Computed values

| compound | symmetry | system | functional | volume per atom [A^3/atom] | measured |
|---|---|---|---|---|---|
| Fe3GaSn2 | P6/mmm | - | BEEF-vdW | 17.4 | - |
| TiNbVW | F-43m | at 4.5 GPa | MACE-MPA-0 (machine-learned potential) | 15.6 | - |
| AgAlO2 | I-42d | - | DFT-PBEsol | 12.6 | AgAlO2 (P63/mmc): volume 11.09 Å³/atom (diffraction) |
| RuRhZnSn | F-43m | - | DFT (r2SCAN) | 14.9 | - |
| TiTa5C6 | P-3m1 | - | DFT-PBEsol | 10.8 | - |
| InAl4BAs6 | P3m1 | - | GFN1-xTB (tight binding) | 21.0 | - |
| TiSe2 | P4_2/mnm | - | DFT-PBEsol | 21.9 | TiSe2 (P-3m1): volume 21.80 Å³/atom (diffraction) |
| ScHfRuCo | F-43m | - | DFT-PBEsol | 15.5 | - |
| MoPAs | Cmc2_1 | - | HISS | 15.3 | - |
| AgZn2GaSe4 | I-42m | uniaxially strained by +1.2% along [110] | PET-OMat-S+D3(BJ) (machine-learned potential) | 23.7 | - |
| NaBiF4 | I4_1/amd | - | SevenNet-l3i5 (machine-learned potential) | 14.6 | - |
| SiSH2 | Cm | - | rVV10 | 17.5 | - |